First-principles data

r2SCAN run on Ir12V3Sc [No. 229] finished: density = 18.31 g/cm³, mean distance to the nearest neighbour = 2.672 Å, lattice constant a = 7.687 Å, mean distance from V to its 12 nearest neighbours = 2.701 Å, mean distance from Sc to its 12 nearest neighbours = 2.771 Å
PBEsol run on In3ZnEu2 [No. 8] finished: density = 7.804 g/cm³, mean distance to the nearest neighbour = 2.934 Å, lattice constant a = 11.19 Å, lattice constant b = 4.845 Å, lattice constant c = 7.640 Å, β of the conventional cell = 132.9 °
HSE06 run on ordered K0.25Li1.75O [No. 215] finished: density = 2.126 g/cm³, mean distance to the nearest neighbour = 2.064 Å, lattice constant a = 4.912 Å, mean distance from Li to its 4 nearest neighbours = 2.105 Å, mean distance from K to its 4 nearest neighbours = 2.327 Å
r2SCAN run on ordered Hf4Al0.5Ga1.5S [No. 1] finished: density = 10.97 g/cm³, mean distance to the nearest neighbour = 2.483 Å, lattice constant a = 5.785 Å, lattice constant b = 6.803 Å, lattice constant c = 7.404 Å, mean distance from Ga to its nearest neighbour = 2.478 Å
PBEsol run on Co2Si [P63/mmc] finished: density = 7.833 g/cm³, mean distance to the nearest neighbour = 2.285 Å, mean distance from Co to its 8 nearest neighbours = 2.442 Å; vs expt.: Co2Si (C37, Pnma): density 7.28 g/cm³
PBEsol run on Mn2CoNi3Au2N [Fmm2] finished: density = 11.87 g/cm³, mean distance to the nearest neighbour = 2.077 Å, lattice constant a = 7.370 Å, lattice constant b = 7.626 Å, lattice constant c = 7.496 Å, mean distance from Ni to its nearest neighbour = 1.945 Å
r2SCAN run on Cu3AuIn8 [P422] finished: density = 8.949 g/cm³, mean distance to the nearest neighbour = 2.768 Å, lattice constant a = 6.699 Å, lattice constant c = 5.401 Å, mean distance from Au to its 10 nearest neighbours = 2.869 Å, mean distance from Cu to its 10 nearest neighbours = 2.811 Å
r2SCAN run on AgCu3Ge2S6 [No. 1] finished: density = 4.579 g/cm³, mean distance to the nearest neighbour = 2.262 Å, lattice constant a = 6.534 Å, lattice constant b = 6.540 Å, lattice constant c = 6.589 Å, mean distance from Cu to its 4 nearest neighbours = 2.292 Å
HSE06 run on CdGeO3 ilmenite finished: density = 6.806 g/cm³, mean distance to the nearest neighbour = 1.948 Å, lattice constant a = 5.112 Å, lattice constant c = 15.07 Å, mean distance from Ge to its 6 nearest neighbours = 1.909 Å; vs expt.: a = 5.099, c = 14.932 Å (structure refinement); CdGeO3 (diopside type, C2/c): density 5.7 g/cm³ (direct density measurement)
rev-vdW-DF2 run on Mo2ZrSe6 [No. 163] finished: density = 6.524 g/cm³, mean distance to the nearest neighbour = 2.587 Å, lattice constant a = 5.955 Å, lattice constant c = 12.55 Å, mean distance from Mo to its 6 nearest neighbours = 2.581 Å
r2SCAN run on AgCuTh2As2O2 [No. 115] finished: density = 9.688 g/cm³, mean distance to the nearest neighbour = 2.514 Å, mean distance from Cu to its 4 nearest neighbours = 2.618 Å, mean distance from Ag to its 4 nearest neighbours = 2.618 Å
r2SCAN run on Al18Ni3Ti2Ta [No. 5] finished: density = 4.382 g/cm³, mean distance to the nearest neighbour = 2.665 Å, lattice constant a = 8.839 Å, lattice constant b = 11.75 Å, lattice constant c = 7.567 Å, β of the conventional cell = 115.2 °